Calculated properties

CsKTeCl6 [F-43m], +2% uniaxial strain along [110] | HSE06@PBE | computed smallest valence-to-conduction band gap at the same k-point 3.654 eV
cadmium zinc selenide Cd2ZnSe3 [P3m1] | PBEsol | ΔE_f -0.6 eV atom⁻¹
cubic perovskite LAO | LDA | volume per atom 11 Å³/atom [experiment: volume 11.08 Å³/atom (diffraction)]
hafnium mononitride (HfN) [Fm-3m], on the lattice of TiN | SevenNet-0 (machine-learned potential) | compression modulus 388 GPa [experiment: unstrained HfN (rock salt, Fm-3m): bulk modulus 306 GPa (from single-crystal elastic constants)]
intermetallic CrCoCuGa [P4mm], at 12 GPa | CHGNet 0.3.0 (machine-learned potential) (remark: doubtful: it relaxed to a cell whose proportions differ from the given one's by over 8%) | volume per atom 12 Å³/atom
TiSiC2 [P3m1] | PBE | θ_D from elastic constants 706.3 K
intermetallic TiMoAgCu2 [I4mm] | PBEsol | DOS within ~0.2 eV of E_F 0.902 states/eV per atom
InGa3Se3S [P3m1], +0.8% biaxial strain in the (0001) plane | optB86b-vdW | computed bandgap 0.5 eV